Crystal & Space group & Case & Theory & Remark & Result & observed \\
\hline
ordered Hf$_{0.75}$Zr$_{0.25}$O$_2$ & No. 121 & $\mathrm{Al_{Hf}}$ defect, site 2a at 0 0 0, in the growth that favours it most & r²SCAN with HSE06 band edges & - & formation energy with Fermi level in mid gap 0.21 eV & - \\
AuV$_2$ & No. 12 & - & r²SCAN + spin-orbit coupling & - & orbital moments (spins along [1 −0.09 0.57], Au) 0.004 μB; orbital moments (spins along [−0.05 −0.24 1], Au) 0.006 μB & - \\
La2IrSn3 & Cm & - & DFT-r2SCAN & - & field gradient Vzz (Ir) -11.1 ×10²¹ V/m²; field gradient's asymmetry (Ir) 0.97; quadrupole coupling size (Ir) 218 MHz; highest NQR line (Ir) 125 MHz & - \\
Ti8MnCu3 & P4/mmm & - & DFT-r2SCAN & - & Curie temperature 445 K; mean field temperature 653 K; Curie Weiss temperature 653 K; magnon bandwidth 178 meV & - \\
Nb9O21(PO4) & I-4 & Mn on Nb's site, site 8g at 0.11 0.22 -0.01 & r²SCAN with HSE06 band edges & further charges may be stable; By its imaginary polar vibration the perfect crystal would distort at 0 K, and these numbers are for the undistorted form & transition level above valence band (+2/-1) 0.91 eV; transition level below conduction band (+2/-1) 2.78 eV; transition level below conduction band (-1/-2) 1.20 eV & - \\
CuLaOSe & No. 129 & - & GW (G0W0@r²SCAN) & - & calculated band gap 2.8 eV & band gap 2.8 eV (powder, diffuse reflectance absorption edge) \\
Fe$_2$YCaO$_6$ & No. 31 & - & r²SCAN + spin-orbit coupling & - & orbital moments (spins along [0.26 1 0], Fe) 0.011 μB; orbital moments (spins along c, Fe) 0.013 μB & - \\
Mo$_2$C(010)/AlInAs$_2$(100) [zincblende (110)] & - & - & r²SCAN+rVV10 & - & shortest distance across 1.97 Å; interface dipole -0.17 eV & - \\
alpha-Al2O3 & R-3c & Cl on O's site next to Hf on Al's site & DFT-HSE06 & - & net spin moment (charge +2) 0 μB; net spin moment (charge +1) 1 μB & - \\
Bi$_{12}$GeO$_{20}$ & No. 197 & $\mathrm{Ge_{Bi}}$ defect, in the growth that favours it most & r²SCAN with HSE06 band edges & - & formation energy with Fermi level in mid gap 0.98 eV & - \\
Zn$_2$Pt$_9$Mn & No. 123 & - & r²SCAN + spin-orbit coupling & - & orbital moments (spins along c, Mn) 0.025 μB; orbital moments (spins along a, Mn) 0.030 μB & - \\
double perovskite YBa$_2$SbO$_6$ & No. 225 & $\mathrm{Ba_{Y}}$ defect, in the growth that favours it most & r²SCAN with HSE06 band edges & further charges may be stable & formation energy with Fermi level at valence band top (charge -1) 3.21 eV & - \\
C16 Al$_2$Cu & - & dilute solid solution of titanium & DFT-r2SCAN & it replaces Al & strongest binding with a neighbouring vacancy 0.83 eV & - \\
BaN & P-1 & - & r²SCAN+rVV10 & - & net magnetic moment 0.0 μB/atom & - \\
IrCa$_2$Ba & No. 63 & - & r²SCAN+rVV10 & - & field gradient Vzz (Ir) -14.0 ×10²¹ V/m²; field gradient's asymmetry (Ir) 0.46; quadrupole coupling size (Ir) 276 MHz; highest NQR line (Ir) 143 MHz & - \\
AuPt$_5$Fe$_4$ & No. 123 & Mössbauer signal from 197Au nuclei & DFT-r2SCAN & - & quadrupole splitting (Au) 0.24 mm/s; field gradient Vzz (Au) 2.24 ×10²¹ V/m²; field gradient's asymmetry (Au) 0.00 & - \\